Simulation summary

LiGdGe30Te24Se8 [Cm, monoclinic]; r2SCAN+rVV10; bulk modulus: 38 GPa
cubic Cu$_{2}$NiSn [F$\bar{4}$3m]; HSE06 hybrid DFT; calculated band gap: 0.0 eV
Li2Ta5Ru3Ir3Al2Sn3 [C2]; r2SCAN meta-GGA; density: 12.35 g/cm³; energy above competing phases: 117 meV/atom; cohesive energy: 6.12 eV/atom
triclinic ordered NiGe$_{0.125}$Si$_{0.875}$ [P$\bar{1}$]; r2SCAN meta-GGA; energy of formation: -0.4 eV per atom
MAX-phase Ti$_{2}$GaN; HSE06 hybrid DFT; calculated band gap: 0.0 eV
BiCoO3 [P21/m]; r2SCAN+U; net moment: 0.0 μB per atom
Ca$_{3}$Sc$_{2}$Ge$_{3}$O$_{12}$ garnet; r2SCAN meta-GGA; volume: 12 Å³ per atom [experiment: volume = 12.24 Å³/atom (diffraction)]
hexagonal NbPd$_{3}$(20$\bar{2}$1) surface [P6$_{3}$/mmc]; DFT (PBEsol); surface energy: 2.2 J/m²
tetragonal Ba$_{2}$Zn$_{2}$As$_{2}$O(110) surface [P$\bar{4}$m2]; r2SCAN+rVV10; surface energy: 0.7 J/m²
rhombohedral Co$_{4}$Si$_{3}$B [R3]; r2SCAN meta-GGA; bulk modulus: 238 GPa
monoclinic Sr$_{3}$LaAs$_{2}$Te(100) surface [C2]; PET-MAD, on structures that it relaxed and DFT didn't (remark: on (100), N next to La and Sr, H to Sr); barrier to splitting adsorbed NH3 by a learned potential, which relaxed the structures: 0.72 eV; transition-state energy for splitting NH3 by a learned potential, which relaxed the structures: -0.27 eV; energy of NH3's fragments side by side by a learned potential, which relaxed the structures: -2.84 eV
YBiSc2(BO3)4 [P1, triclinic]; HSEsol; calculated least direct gap: 5.54 eV; calculated band gap with spin-orbit coupling: 4.63 eV; density: 4.62 g/cm³; energy above competing phases: 45 meV/atom